DFT results

According to r2SCAN+DMFT at 600 K with J = 0.6 eV and a fixed double counting, paramagnetic, from the conductivity under 0.5 eV, Mn4FeAl5 in C2/m (j: 0.6, double counting: fixed, bands: r2scan, kelvin: 600, wavelength: 5000) has a plasma energy of the conductivity under 0.5 eV by DMFT of 4.31 eV. According to r2SCAN+rVV10, the (21-30) surface of CaCu5-type SrPt5 has a work function of 4.12 eV. At the isotropic Eliashberg theory in r2SCAN level, MgTi3N4 in Cmmm shows a superconducting temperature by isotropic Eliashberg theory of 5.6 K. At the phonons at Γ and the response to a field (r2SCAN+rVV10) level, Ag2MgSiTe4 in I-4 shows a static permittivity, as AMSET was given it of 9.7 and a polar phonon's effective energy of 24 meV. According to strained cells' levels (r2SCAN, without spin-orbit coupling), MgCdGe2P4 in I-4 has an electrons' deformation potential of 2.5 eV. At the G₀W₀@r2SCAN level, Bi12TiO20 in I23 shows an electrons' onset of fast impact ionisation by G0W0 of 7.16 eV, a calculated band gap by G0W0, as the ionisation rates use it of 3.71 eV, a holes' onset of fast impact ionisation by G0W0 of 7.6 eV and a lifetime of electrons 15 eV above the conduction bottom by G0W0 of 0.86 fs. Measurements on it find a band gap of 3.1 eV (optical absorption edge). According to r2SCAN, ScZr4N4 in C2/m (spin-orbit: if heavy) has a resistivity at 300 K of a square wire 8 nm wide in r2SCAN, with any correction for spin-orbit coupling of 52.0 μΩ cm. According to r2SCAN, AgAlSeS in Cc has a net magnetic moment of 0.00 μB/atom. At the HSE06 level, Cd2GeSiAs4 in I-4 shows a calculated least direct gap of 1.01 eV. At the r2SCAN+rVV10 level, HfCuGa in P63/mmc shows a shear modulus of 83 GPa and a Young's modulus of 209 GPa. At the r2SCAN+rVV10 level, the (001) surface of PtTh3Te2 in C2/m shows a surface energy of 1.06 J/m2. At the r2SCAN+rVV10 level, the (110) surface of Ga2GeO5 in P21/c shows an ionization energy of 7.93 eV. At the r2SCAN level, the (010) surface of ThWB4 in Cmmm shows a work function of 3.06 eV. At the r2SCAN+rVV10 level, CaRu2As2 in I4/mmm shows a density of 7.29 g/cm³, an energy above competing phases of -73 meV/atom, a cohesive energy of 5.08 eV/atom and a states at Fermi level of 0.27 per eV per atom. At the r2SCAN level, Ga2VO4 in Imma shows a density of 5.80 g/cm³, an energy above competing phases of 73 meV/atom and a cohesive energy of 5.24 eV/atom. According to AMSET without the carriers' screening of phonons (r2SCAN's bands fitted to HSE06's, with spin-orbit coupling), sodium sulphite in P-3 has a share of polar phonons in the pure crystal's scattering of electrons at 600 K of 99 %, a ratio of the best axis's peak power factor with electrons at 600 K by AMSET to the worst axis's at that doping of 1.1, a peak power factor with electrons at 600 K by AMSET along the best axis of 1.7 μW/(cm K²), a conductivity with 10¹⁹ electrons per cm³ at 600 K by AMSET of 2 S/cm and a mobility with 10¹⁹ electrons per cm³ at 600 K by AMSET of 1 cm²/(V s).